Calculated properties

Be₂BO₃H (R-3c), biaxially strained by -1.5% in the (0001) plane
functional: DFT (PBEsol)
volume: 9.4 Å³ per atom

C₈H₂₀Cl₄Se₂Sn (P2₁/c), at p = 0.5 GPa
functional: r2SCAN+D3(BJ)-ATM
volume: 11.3 Å³ per atom
experimental value: C8H20Cl4Se2Sn (P21/c) at ambient pressure: volume = 11.92 Å³/atom (120 K, diffraction)

TiRu2Al (P4/mmm)
functional: PET-OMat-S (machine-learned potential)
volume: 14.1 Å³ per atom

CaOsFeP₂ (I-4m2)
functional: MACE-MPA-0 (machine-learned potential)
volume: 15.6 Å³ per atom

MgAgP (P4/nmm)
functional: PET-OMat-S (machine-learned potential)
volume: 17.9 Å³ per atom

V₂OF₅ (C2)
functional: DFT (PBEsol)
volume: 12.9 Å³ per atom

IrSbTe (P213), +1% biaxial strain in the (111) plane
functional: MACE-MPA-0+D3(BJ) (machine-learned potential)
volume: 22.2 Å³ per atom

Y2FeO4 (I4/mmm)
functional: DFT (PBEsol)
volume: 11.6 Å³ per atom

monoclinic cobalt monogermanide
functional: r2SCAN+rVV10
volume: 12.8 Å³ per atom

Cu₇PtAu (Imm2), biaxially strained by +1.6% in the (100) plane
functional: r2SCAN meta-GGA
volume: 12.9 Å³ per atom

CSe2 (P42/mnm), started as P42/mnm
functional: rVV10
volume: 29.5 Å³ per atom

Cr2RhPt (Cmmm)
functional: r2SCAN meta-GGA
remark: not the ground state; doubtful
volume: 12.9 Å³ per atom

PdCd (Pm-3m)
functional: MS2
volume: 16.6 Å³ per atom
experimental value: PdCd (P4/mmm): volume = 16.64 Å³/atom (diffraction)

MnNiGa (P6₃/mmc)
functional: r2SCAN meta-GGA
remark: doubtful
volume: 13.0 Å³ per atom

SrFeCr₂O₈ (P-3m1), uniaxial strain ε = +1% along [11-20]
functional: PET-OMat-S (machine-learned potential)
volume: 15.3 Å³ per atom

CrPt₄AuP (P4/mmm)
functional: r2SCAN meta-GGA
volume: 15.5 Å³ per atom

Ba5SrLa2In8 (I4/mmm)
functional: HSE03
volume: 36.2 Å³ per atom

YZrCo2 (P4/mmm)
functional: r2SCAN meta-GGA
volume: 17.8 Å³ per atom

LiMoPO (Pmma), biaxially strained by -1.2% in the (100) plane
functional: OFR2
volume: 13.9 Å³ per atom

In (indium metal) (Im-3m)
functional: DFT-LDA
volume: 24.6 Å³ per atom
experimental value: In (I4/mmm): volume = 26.02 Å³/atom (diffraction)

CuS (C2/m)
functional: r2SCAN meta-GGA
volume: 15.6 Å³ per atom
experimental value: CuS (P63/mmc): volume = 16.96 Å³/atom (295 K, diffraction)

ordered Si₀.₅Sn₀.₅ (P3m1)
functional: GFN1-xTB (tight binding)
volume: 27.5 Å³ per atom

cubic perovskite potassium metaniobate, at p = 16 GPa
functional: DFT (PBEsol)
volume: 11.8 Å³ per atom
experimental value: KNbO3 (P4mm) at ambient pressure: volume = 12.98 Å³/atom (diffraction)

MgLi₈ (I4/mmm)
functional: HSE06 hybrid DFT
volume: 20.5 Å³ per atom